Computed values

[RPBE] TaWMoP3 (space group P-6m2), P-6m2 order with 14% unlike pairs: density of electronic states g(E) within roughly 0.4 eV on either side of the Fermi level = 0.405 states/eV per atom
[PBEsol] WTi3O8 (space group Cm), -2.4% biaxial strain in the (001) plane, other dimensions held: density of electronic states g(E) within roughly 0.4 eV on either side of the Fermi level = 0.208 states/eV per atom, E_strain = 18.40 meV per atom, half-trace of the in-plane stress tensor (compression negative) = -11.57 GPa
[PBE] Hf3Ta2S2Se8 (space group Cm), +2% biaxial strain in the (010) plane: density of electronic states g(E) within roughly 0.4 eV on either side of the Fermi level = 0.318 states/eV per atom
[PBEsol] Ta4InTe4Se4 (space group F-43m) (remark: doubtful: the average over energy may be far from the value at the Fermi level itself, and can even change the other way): density of electronic states g(E) within roughly 0.4 eV on either side of the Fermi level = 0.595 states/eV per atom
[PBE] Nb4C3N (space group P-6m2): density of electronic states g(E) within roughly 0.4 eV on either side of the Fermi level = 0.652 states/eV per atom, energy per atom referenced to the Fmm2 atomic arrangement = -0.703 meV per atom
[PBEsol] CoGe2 (space group Cmce), -1% uniaxial strain along [010]: density of electronic states g(E) within roughly 0.4 eV on either side of the Fermi level = 0.401 states/eV per atom, E_strain = 0.943 meV per atom, σ_uniaxial (tensile > 0) = -2.105 GPa
[PBEsol] MnFe3Ni3Co (space group Pmm2), at 6 GPa: density of electronic states g(E) within roughly 0.4 eV on either side of the Fermi level = 1.244 states/eV per atom, degree of spin polarisation around E_F = -23.28 %, largest atomic spin magnetic moment = 2.693 Bohr magnetons
[vdW-DF-C09] AgY2Zn8In (space group Pmmm): density of electronic states g(E) within roughly 0.4 eV on either side of the Fermi level = 0.415 states/eV per atom
[PBEsol] FeZn13 (space group C2/m), +0.8% biaxial strain in the (001) plane: density of electronic states g(E) within roughly 0.4 eV on either side of the Fermi level = 0.282 states/eV per atom, half-trace of the in-plane stress tensor (compression negative) = 1.477 GPa
[PBE] Nb3S4 (space group P6_3/m) (remark: doubtful): density of electronic states g(E) within roughly 0.4 eV on either side of the Fermi level = 0.384 states/eV per atom
[PBEsol] La5Si3 (space group I4/mcm), +3.6% shear strain between [100] and [001]: density of electronic states g(E) within roughly 0.4 eV on either side of the Fermi level = 0.951 states/eV per atom, E_strain = 3.301 meV per atom, shear stress = 1.121 GPa
[LDA] Hf3ZrTi2N6 (space group P-1), +1.6% biaxial strain in the (001) plane: density of electronic states g(E) within roughly 0.4 eV on either side of the Fermi level = 0.379 states/eV per atom
[PBEsol] Ti6VSiC4 (space group P-6m2): density of electronic states g(E) within roughly 0.4 eV on either side of the Fermi level = 0.517 states/eV per atom, degree of spin polarisation around E_F = 4.00 %, largest atomic spin magnetic moment = 0.542 Bohr magnetons
[rev-vdW-DF2] LaYRh6Sn4 (space group P6/mmm) (remark: doubtful): density of electronic states g(E) within roughly 0.4 eV on either side of the Fermi level = 0.395 states/eV per atom
[PBEsol] W3NbS8 (space group P-6m2): density of electronic states g(E) within roughly 0.4 eV on either side of the Fermi level = 0.183 states/eV per atom
[r2SCAN+rVV10] RuCo2NiSi8 (space group Cm), +2.25% shear strain between [010] and [001]: density of electronic states g(E) within roughly 0.4 eV on either side of the Fermi level = 0.329 states/eV per atom
[PBEsol] Mg2Cu (space group Fddd), -1% uniaxial strain along [010]: density of electronic states g(E) within roughly 0.4 eV on either side of the Fermi level = 0.329 states/eV per atom, E_strain = 0.509 meV per atom, σ_uniaxial (tensile > 0) = -0.872 GPa
[LAK] V2Al5 (space group P4/mbm): density of electronic states g(E) within roughly 0.4 eV on either side of the Fermi level = 0.506 states/eV per atom
[PBE] PtCu5Sn6 (space group C2/m), +3% biaxial strain in the (001) plane: density of electronic states g(E) within roughly 0.4 eV on either side of the Fermi level = 0.344 states/eV per atom
[GFN1-xTB (tight binding)] NbWMo2S8 (space group Pmm2), +1.5% shear strain between [100] and [001]: density of electronic states g(E) within roughly 0.4 eV on either side of the Fermi level = 0.363 states/eV per atom, E_strain = 0.690 meV per atom, shear stress = 0.863 GPa
[PBE+D3] Cu3O2Se (space group P-6m2), at 2.5 GPa (remark: doubtful): density of electronic states g(E) within roughly 0.4 eV on either side of the Fermi level = 0.518 states/eV per atom
[PW91] delta3-MoN: density of electronic states g(E) within roughly 0.4 eV on either side of the Fermi level = 0.404 states/eV per atom
[LDA] SrFeO2 (space group P4/mmm), no spin: density of electronic states g(E) within roughly 0.4 eV on either side of the Fermi level = 1.022 states/eV per atom
[PBE+D3(BJ)] Ba2LaCu3O7 (space group Pmmm), +2% uniaxial strain along [001] (remark: doubtful): density of electronic states g(E) within roughly 0.4 eV on either side of the Fermi level = 0.346 states/eV per atom
[WC] Li7HfO6 (space group R3): density of electronic states g(E) within roughly 0.4 eV on either side of the Fermi level = 0.393 states/eV per atom
[PBEsol] Li2Fe3TeO8 (space group P63mc), +4.5% biaxial strain in the (0001) plane: density of electronic states g(E) within roughly 0.4 eV on either side of the Fermi level = 0.488 states/eV per atom, degree of spin polarisation around E_F = -46.97 %, largest atomic spin magnetic moment = 3.808 Bohr magnetons
[PBEsol] Ta5Pt3Si8 (space group Pm), +1.5% biaxial strain in the (001) plane: density of electronic states g(E) within roughly 0.4 eV on either side of the Fermi level = 0.411 states/eV per atom, E_strain = 4.882 meV per atom, half-trace of the in-plane stress tensor (compression negative) = 3.437 GPa
[vdW-DF-cx] Ti4PtNi3Si4 (space group Pm), +2.4% biaxial strain in the (001) plane, other dimensions held (remark: doubtful: the average over energy may be far from the value at the Fermi level itself, and can even change the other way): density of electronic states g(E) within roughly 0.4 eV on either side of the Fermi level = 0.564 states/eV per atom
[PBE+D3(BJ)] NbMo3S7Se (space group P3m1), -0.5% biaxial strain in the (0001) plane (remark: doubtful): density of electronic states g(E) within roughly 0.4 eV on either side of the Fermi level = 0.189 states/eV per atom
[revPBE] orthorhombic BiFeO3: density of electronic states g(E) within roughly 0.4 eV on either side of the Fermi level = 0.439 states/eV per atom, degree of spin polarisation around E_F = -38.11 %, largest atomic spin magnetic moment = 3.706 Bohr magnetons; vs lab value: BiFeO3 (rhombohedrally distorted perovskite, R3c): ordered moment 4.11 μB (single crystal, for Fe)
[LDA] AlBP2 (space group C2/m), +2% uniaxial strain along [010], other dimensions held: density of electronic states g(E) within roughly 0.4 eV on either side of the Fermi level = 0.085 states/eV per atom
[r²SCAN] ordered Sn1.5Si3.5C (space group P3m1), at 8 GPa: density of electronic states g(E) within roughly 0.4 eV on either side of the Fermi level = 0.217 states/eV per atom